Computed values

We ran PBE on cubic SrZrO3 (Pm-3m) and found that its volume is 15 Å³/atom. In experiments on SrZrO3 (Pnma), the volume is 13.79 Å³/atom (diffraction).

When 2H-gallium(III) arsenide (biaxially strained by -3% in the (0001) plane) is calculated with MACE-MPA-0 (machine-learned potential), the energy relative to the unstrained cell is 20.89 meV/atom and the mean in-plane stress, positive in tension is -4.912 GPa.